Calculated properties

| crystal | space group | observed | theory | volume per atom [Å³/atom] |
|---|---|---|---|---|
| ScSe | P63/mmc, no. 194 | ScSe (Fm-3m): volume = 20.09 Å³/atom (diffraction) | r2SCAN meta-GGA | 21 |
| Sr9Ti6O20(O2) | P2/m, no. 10 | - | r2SCAN+U | 14 |
| Sr4Ti3Nb2O15 | R-3m, no. 166 | - | r2SCAN meta-GGA | 13 |
| Pt2Tl3Sn | Pn-3m, no. 224 | - | r2SCAN meta-GGA | 24 |